Simulation summary

1. Ge: r²SCAN+rVV10 volume 22.6 Å³ per atom; vs measured: volume 22.64 Å³/atom (298 K, diffraction)
2. Sr2HfRuO6 (P4/mmm), at 10 GPa: SevenNet-0 (machine-learned potential) volume 12.7 Å³ per atom
3. CdI2-type TiTe2, at 2 GPa: PBE+D3(BJ) ab-plane ρ × λ 14.82 10⁻¹⁶ Ω m², ρ_0 × λ (∥ c) 42.62 10⁻¹⁶ Ω m²
4. BaSnHf2O6 (Pmm2): GGA-PBEsol m_e* 0.88 m_0
5. Cs4GaNbBr12 (R-3m), +1% uniaxial strain along [1-100]: HSE06@PBE theoretical band gap 1.83 eV
6. K2CaC2O6 (R-3m), -1% biaxial strain in the (0001) plane: GGA-PBE (remark: doubtful) reciprocal of the direction-averaged inverse hole effective mass 2.300 m_0
7. cubic SrTiO3 (Pm-3m): HSE theoretical band gap 3.27 eV; vs measured: band gap 3.2 eV (298 K)
8. half-Heusler LiInSn (F-43m): PET-MAD-S 1.6 (machine-learned potential) (remark: without LO-TO splitting) highest-frequency Γ mode without LO–TO splitting 224 cm⁻¹